Calculated properties

[GGA-PBEsol] HfTaC2 (P4/mmm): softest optical mode frequency at q = 0 (negative if unstable) = 162.2 1/cm
[r²SCAN] Ta5NbV2C8 (P2/m, no. 10): ΔH_f = -0.66 eV per atom
[GGA-PBE] monoclinic Li3Co2SbO6: mean bond length between the Co site and its 6 nearest neighbours = 2.134 Å
[HSE06@PBE] ordered Cd0.5Zn0.5S (F-43m, no. 216): theoretical energy gap = 2.28 eV
[GGA-PBEsol] MgCoF4 (Cmmm): ΔH_f = -2.60 eV per atom
[GGA-PBEsol] Mg2AgCd (Fm-3m, no. 225): ΔH_f = -0.18 eV per atom
[vdW-DF2] Ti4VN5 (Immm, no. 71): D(E) averaged from about 0.2 eV below to about 0.2 eV above E_F = 0.609 states/eV per atom
[GW (G₀W₀@PBEsol)] CsNbO3 (Amm2): theoretical minimum vertical band gap = 6.416 eV
[SevenNet-0 (machine-learned potential)] FeCo3PdNi3 (P-4m2, no. 115): modulus of rigidity (Hill average) = 57.49 GPa, E_Hill = 157.7 GPa, C11 = 237.9 GPa, C12 = 186.8 GPa, C13 = 185.6 GPa, C33 = 247.9 GPa
[GLLB-SC] wurtzite ZnSe (P63mc), -2% biaxial strain in the (0001) plane: theoretical energy gap = 2.15 eV; vs expt.: unstrained ZnSe (wurtzite, P63mc): band gap 2.8 eV
[PET-OMAD-S (machine-learned potential)] InGa2PAs2 (P3m1, no. 156): C44 = 27.37 GPa, ν_VRH = 0.285, empirically estimated Vickers hardness = 4.738 GPa, v_L (polycrystal) = 4.526 km/s, transverse wave speed c_T in a polycrystalline solid = 2.480 km/s, elastic-constant Debye temperature T_D = 287.0 K
[PET-OMat-S (machine-learned potential)] spinel NiCo2S4, -0.8% uniaxial strain along [110]: energy difference ΔE with respect to the unstrained lattice = 0.003 meV/atom, uniaxial tensile stress (negative in compression) = -0.740 GPa
[PBE+D3(BJ)] AuHg3O2 (Pmma, no. 51): D(E) averaged from about 0.4 eV below to about 0.4 eV above E_F = 0.341 states/eV per atom
[GGA-PBE] GeSi2O6 (C222, no. 21), +2% uniaxial strain along [100]: a = 5.301 Å, b-axis length = 9.112 Å, c = 5.661 Å, density = 2.730 g/cm^3, mean nearest-neighbour (NN) spacing = 1.651 Å, average strain perpendicular to the loading direction = -0.709 %
[GGA-PBEsol] ordered CoGe0.125Si0.875 (Cm, no. 8): volume = 11.5 A^3/atom
[HSE06@PBE] ordered InTe0.5Se0.5, nanosheet, -2% biaxial strain in its plane (remark: doubtful): electron affinity (EA) = 3.90 eV
[GFN1-xTB (tight binding)] Ga2Al2SbPAs2 (Aem2): volume = 23.5 A^3/atom
[GGA-PBE] MgLa2TiO6 (P21/c), +1% uniaxial strain along [100]: a = 5.633 Å, b-axis length = 5.632 Å, c = 9.686 Å, density = 5.917 g/cm^3, mean nearest-neighbour (NN) spacing = 2.076 Å, shortest O–neighbor distance in the first coordination shell = 1.975 Å; vs expt.: MgLa2TiO6 (P21/c): a = 5.564 Å (powder XRD, on the paper's own axes)
[WC] Li2CuO2 (C2/c, no. 15), -1% uniaxial strain along [100]: D(E) averaged from about 0.2 eV below to about 0.2 eV above E_F = 0.596 states/eV per atom
[LDA] CrGa4 (Im-3m, no. 229): D(E) averaged from about 0.4 eV below to about 0.4 eV above E_F = 0.139 states/eV per atom
[GGA-PBEsol] Os2Si3 (Pbcn, no. 60), +1.5% biaxial strain in the (001) plane: theoretical energy gap = 1.14 eV; vs expt.: unstrained Os2Si3 (Pbcn): band gap 2.3 eV (direct, approximate)
[GGA-PBEsol] TlCl (Fm-3m, no. 225), +2.25% uniaxial strain along [001], other dimensions held: mean clamped-ion dielectric constant = 4.115; vs expt.: unstrained TlCl (Pm-3m): electronic permittivity 5.1 (table mostly at 300 K)
[r²SCAN] Cd4Hg2SeS5 (P3m1), +4.5% biaxial strain in the (11-20) plane: volume = 27.4 A^3/atom
[GGA-PBEsol] wurtzite Si0.5Ge0.5 (P63mc, no. 186): theoretical minimum vertical band gap = 0.382 eV